Calculated properties

- HgMn3Se3Te (space group P3m1): LDA (remark: not the ground state) maximum local spin moment 4.366 Bohr magnetons
- zircon DyVO$_{4}$: PBEsol+U maximum local spin moment 4.936 Bohr magnetons; vs experiment: ordered moment 9 μB (for Dy, 1.85 K)
- Cu2NiSiO4 (space group P2/m), +1.6% uniaxial strain along [001]: HSE maximum local spin moment 1.711 Bohr magnetons, strain energy E$_{s}$ 2.225 meV per atom, uniaxial stress (tension positive) 4.493 GPa
- Ni2GeO4 (space group Fd-3m): HISS maximum local spin moment 1.764 Bohr magnetons; vs experiment: ordered moment 2.2 μB (cubic, for Ni, 4.2 K)
- Cs$_{2}$MoF$_{5}$ (space group P4/mmm), ε$_{biax}$ = +1.5% in the (001) plane: HLE17 (remark: not the ground state) maximum local spin moment 2.665 Bohr magnetons
- BaCuO2 (space group Cmcm): r2SCAN+D3(BJ) maximum local spin moment 0.567 Bohr magnetons
- Hg$_{2}$MnZnS$_{2}$Se$_{2}$ (space group P1), ε$_{biax}$ = +3% in the (001) plane: LDA maximum local spin moment 4.603 Bohr magnetons
- V$_{3}$S$_{3}$SeTe$_{2}$ (space group Cm): r²SCAN maximum local spin moment 1.043 Bohr magnetons
- CuSnF$_{6}$ (space group P-1): SCAN+rVV10 maximum local spin moment 0.833 Bohr magnetons
- Ba$_{3}$CaFe$_{2}$O$_{9}$ (space group P-3m1): r²SCAN maximum local spin moment 2.389 Bohr magnetons
- ZnMn4S2Te3 (space group R3m), on the lattice of ZnCd4S2Te3: HSE maximum local spin moment 4.707 Bohr magnetons
- NiSnF$_{6}$ (space group R-3), uniaxial [0001] strain of -3%: r2SCAN+SOC maximum local spin moment 1.789 Bohr magnetons, maximum absolute local orbital moment 0.090 Bohr magnetons
- MnTe (space group Cmc21), +1.6% uniaxial strain along [100]: LMBJ maximum local spin moment 4.070 Bohr magnetons; vs experiment: unstrained MnTe (NiAs type, P63/mmc): ordered moment 5 μB (for Mn)
- K2CuF2Br2 (space group C2/m): BEEF-vdW maximum local spin moment 0.589 Bohr magnetons
- MnGaO3 (space group P63/mmc), on the lattice of NiGaO3: HSE maximum local spin moment 3.803 Bohr magnetons
- Rb$_{2}$CrF$_{5}$ (space group P4/mmm), ε$_{biax}$ = +1.5% in the (001) plane: PBEsol+U maximum local spin moment 2.923 Bohr magnetons
- CdNiC$_{2}$O$_{6}$ (space group R-3), ε$_{biax}$ = -1% in the (0001) plane: r²SCAN maximum local spin moment 1.710 Bohr magnetons, strain energy E$_{s}$ 1.551 meV per atom, mean in-plane normal stress in the tension-positive convention -2.458 GPa
- Mn$_{6}$SSe$_{2}$Te$_{3}$ (space group Pm): HSE (remark: not the ground state) maximum local spin moment 4.557 Bohr magnetons
- VInF$_{3}$ (space group Pm-3m): LDA (VWN) maximum local spin moment 2.341 Bohr magnetons
- PdRuF6 (space group R-3), +1% biaxial strain in the (0001) plane: GGA-PBEsol (remark: doubtful: a reported test of magnetic order or of stability may not show what is said of it) maximum local spin moment 1.057 Bohr magnetons
- BaRuF$_{6}$ (space group R-3m): r²SCAN maximum local spin moment 1.337 Bohr magnetons
- GdTaO$_{4}$ (space group P2/c), ε$_{biax}$ = +2% in the (001) plane, all other strains zero: HSE maximum local spin moment 6.942 Bohr magnetons, strain energy E$_{s}$ 9.771 meV per atom, mean in-plane normal stress in the tension-positive convention 5.864 GPa
- In$_{2}$MnMgF$_{6}$ (space group Fm-3m): OFR2 maximum local spin moment 4.577 Bohr magnetons
- FeF$_{4}$ (space group Cmmm): SCAN+rVV10 (remark: not the ground state) maximum local spin moment 3.343 Bohr magnetons
- BaSrNi$_{2}$O$_{6}$ (space group Fm-3m): HSE12s maximum local spin moment 1.403 Bohr magnetons
- GeCrTe$_{3}$ (space group R-3): N12-SX maximum local spin moment 2.962 Bohr magnetons; vs experiment: ordered moment 3 μB (layered van der Waals crystal, ferromagnetic, single crystal, for Cr, 10 K, magnetization)
- Mg$_{3}$Cu$_{2}$ZnO$_{6}$ (space group Pm): rVV10 (remark: doubtful) maximum local spin moment 0.109 Bohr magnetons
- Sr$_{2}$MnO$_{2}$Cl$_{2}$ (space group I4/mmm), uniaxial [001] strain of +1.6%: r²SCAN maximum local spin moment 4.227 Bohr magnetons, strain energy E$_{s}$ 1.018 meV per atom, uniaxial stress (tension positive) 1.020 GPa
- LiFeHf$_{2}$O$_{6}$ (space group R3): PBEsol+SOC maximum local spin moment 3.996 Bohr magnetons, maximum absolute local orbital moment 0.016 Bohr magnetons
- α-O: PBEsol+D3(BJ) maximum local spin moment 0.809 Bohr magnetons
- CoGe$_{2}$I$_{6}$ (space group C2/m): LDA maximum local spin moment 2.252 Bohr magnetons
- BaIrAsO$_{6}$ (space group P312): HSE maximum local spin moment 1.008 Bohr magnetons